Computed values

r²SCAN run on (213) HgO surface (#139) finished: ionization energy = 6.0 eV
r²SCAN run on RbPrO2 (R-3m) finished: volume = 19 Å3/atom
r²SCAN run on (116) HfGa2 surface (#141) (remark: on (116), with the saddle 0.39 eV below the gas) finished: r2SCAN activation energy for H2O dissociation from the gas phase = 0.00 eV
r2SCAN+rVV10 run on SrZn(CO3)2 (R-3) finished: net magnetic moment μ = 0.0 Bohr magnetons per atom
r2SCANh run on Be15GaSi16As32 (#82) finished: volume = 19 Å3/atom
r2SCAN+rVV10 run on zircon-type LuVO4 finished: B0 = 156 GPa [observed: bulk modulus = 147 GPa (powder, high-pressure X-ray diffraction in methanol-ethanol)]
r²SCAN run on Ca2Ir2Ga (#71) finished: net magnetic moment μ = 0.0 Bohr magnetons per atom
r²SCAN run on Zr3NiGa3 (#12) finished: shear modulus = 71 GPa, Young's modulus = 181 GPa
r²SCAN run on (10-10) Na2Sn4O9 surface (#165) finished: ionization potential (semilocal DFT) = 5.53 eV, EA (semi-local DFT) = 3.10 eV
r²SCAN run on antiperovskite Sc3InN (Pm-3m) finished: volume = 18 Å3/atom [observed: volume = 17.60 Å³/atom (diffraction)]
the study of a defect (r2SCAN+rVV10, against HSE06's band edges) run on Ag2CdGeTe3Se (#8), Ag interstitial (Ag_{i}) finished: defect formation enthalpy at mid-gap EF under the growth conditions most favourable to the defect = 0.69 eV, interstitial formation energy at mid-gap (elemental reference) = 0.56 eV
a search for hops corrected in HSE06 (with a learned potential, which alone relaxed some or all structures) run on Tl4Mg3F10 (#139) finished: HSE06 hybrid-functional diffusion barrier of fluorine vacancies along the easiest route = 0.472 eV
GGA-PBEsol run on Mo3Ir (Pm-3n) finished: calculated density = 13.23 g/cm³, decomposition energy ΔEd (compound minus competing phases) = 71 meV per atom, DOS(EF) = 1.22 per eV per atom
r2SCAN+rVV10 run on Pb4SeS3 (R-3m), (12-38) surface finished: γ_surf = 0.4 J m-2
HSE run on Ag2CdSiSeS3 (#8) finished: computed direct gap Eg^dir = 1.99 eV, computed energy gap including spin-orbit interaction = 1.84 eV, calculated density = 4.74 g/cm³, decomposition energy ΔEd (compound minus competing phases) = 25 meV per atom
r²SCAN run on Ca47MoSn16O16 (#139) finished: B0 = 61 GPa